Calculated properties

| compound | space group | system | functional | volume [Å³ per atom] | observed |
|---|---|---|---|---|---|
| NbV3O8 | Immm | - | PET-OMat-S (machine-learned potential) | 10.9 | - |
| beta-GaN | - | pressure: 4.5 GPa | LDA | 10.8 | GaN (P63mc) at ambient pressure: volume 11.52 Å³/atom (diffraction) |
| Be3GaPBi2 | P-6m2 | - | PBE | 20.4 | - |
| TiMo3N2 | Imm2 | -1% (001) biaxial strain | LDA | 11.4 | - |
| ZrSiO4 | I4_1/amd | +1% (100) biaxial strain | rigid-ion Morse (force field) | 11.1 | unstrained ZrSiO4 (I41/amd): volume 10.93 Å³/atom (diffraction) |
| rutile GeO2 | P4_2/mnm | - | RPBE+D3 | 9.7 | volume 9.21 Å³/atom (diffraction) |
| B82 Ni2In | - | - | PBEsol | 13.4 | volume 13.56 Å³/atom (diffraction) |
| BiSeBr | Pnma | - | PBE+D3(BJ) | 29.2 | - |
| beta-SnS | Cmcm | - | rev-vdW-DF2 | 24.1 | SnS (Pnma): volume 24.54 Å³/atom (diffraction) |
| 1T-HfSe2 | P-3m1 | -1.5% biaxial strain in the (0001) plane | MACE-MPA-0+D3(BJ) (machine-learned potential) | 23.3 | - |
| InN | - | -1.5% (11-20) biaxial strain | PW91 | 15.8 | unstrained InN (P63mc): volume 15.39 Å³/atom (diffraction) |
| Mg2Cd3Zn3O8 | P3m1 | [0001] axis strained uniaxially by +1.2% | PBEsol | 13.5 | - |